Benchmark for C2H4N4O2S2 (P21/c)

Volume. Calculations give 11.18 Å³/atom with r2SCAN+rVV10. Measurements give 11.74 Å³/atom (293 K, diffraction).